DFT results

crystal & symmetry & system & theory & remark & theoretical band gap [eV] & lab value \\
\hline
GaAl$_{7}$N$_{4}$P$_{4}$ & R3m, no. 160 & - & HSE06 hybrid DFT & - & 0.25 & - \\
TaAgCu$_{2}$ & Fm-3m, no. 225 & - & HSE06 hybrid DFT & - & 0.00 & - \\
CaMg$_{2}$Bi$_{2}$ & P-3m1, no. 164 & +1.5% biaxial strain in the (0001) plane & SCAN0 & - & 1.49 & - \\
NaSr$_{2}$AcTe$_{2}$Se$_{2}$ & P2/m, no. 10 & - & HSE06 hybrid DFT & - & 2.11 & - \\
CsMg$_{4}$PAs$_{2}$ & P4/mmm, no. 123 & - & HISS & - & 2.21 & - \\
Hf$_{2}$ZrSeTe$_{5}$ & P3m1, no. 156 & at 2 GPa & HISS+SOC & - & 0.00 & - \\
zinc-blende HgTe & - & at 4 GPa & HSE06 hybrid DFT & - & 0.16 & HgTe (F-43m) at ambient pressure: band gap = 0 eV (a semimetal, at an unstated temperature) \\
PdCu$_{4}$Sb & F-43m, no. 216 & - & HSE06 hybrid DFT & - & 0.00 & - \\
GeSiC & P3m1, no. 156 & at 3 GPa & HSE12s & - & 0.00 & - \\
Pb$_{5}$Au$_{2}$O$_{8}$ & I4/mmm, no. 139 & - & r2SCAN+rVV10 & - & 0.00 & - \\
BaAlGaPo$_{4}$ & I222, no. 23 & - & HISS & - & 1.23 & - \\
Sr$_{2}$Au & Cmce, no. 64 & - & AM05 & doubtful: it relaxed to a cell whose proportions differ from the given one's by over 8% & 0.00 & - \\